DFT results

Compound; Symmetry; System; Theory; Remark; Heat of formation [eV per atom]; experiment
Ru4Pt2NiAl7; C2/m; -; PET-OMat-S (machine-learned potential); -; -0.82; -
Zr3PtS6Se2; C2/m; -; LDA; doubtful: it includes the strain energy of another functional's geometry; -1.33; -
BaPd; Pnma; -; r2SCAN; doubtful: it includes the strain energy of another functional's geometry; -0.57; -
LiGeBiSe3; P3m1; P3m1 order with 50% unlike pairs; r2SCAN; -; -0.58; -
CoCu3Al3; R3m; -; HSE06; doubtful; -0.14; -
Sr3Zn2Sn2; Immm; -; PET-MAD-S 1.6 (machine-learned potential); -; -0.61; -
L-cysteine form I (C3H7NO2S); -; -; r²SCAN+D3(BJ)-ATM; -; -0.49; formation enthalpy = -534 kJ/mol, or -0.395 eV per atom
Ba3Pb4; Immm; -; PBEsol; -; -0.52; -
Mg2Sc2Ti; I4/mmm; -; PET-MAD-S 1.6 (machine-learned potential); -; 0.03; -
Mg3Sn2ZnO6; P4mm; -; LDA; doubtful: it includes the strain energy of another functional's geometry; -1.96; -
pentacopper silicide (Cu5Si); P-62m; -; MACE-MPA-0 (machine-learned potential); -; -0.06; -
SnGe3Pb6; R3m; -; AM05; doubtful: it includes the strain energy of another functional's geometry; 0.30; -